crystal; symmetry; case; method; result; observed
rutile RuO2; -; +1% uniaxial strain along [110]; DFT-PBEsol; V/N 10 Å3/atom; unstrained RuO2 (P42/mnm): volume 10.46 Å³/atom (diffraction)
hexagonal NbB2; -; -; DFT-PBEsol; Debye temperature from elastic constants 883.5 K; Debye temperature 606 K (calorimetric, low temperature, acoustic modes only convention, low-temperature heat capacity)
AlBP2; P-4m2; -2.25% biaxial strain in the (110) plane, other dimensions held; DFT-PBEsol; "energy difference ΔE with respect to the unstrained lattice 15.02 meV atom⁻¹; mean in-plane stress (negative in compression) -6.885 GPa"; -
Si2CSn; Fmm2; +1% uniaxial strain along [001]; LAK; V/N 19 Å3/atom; -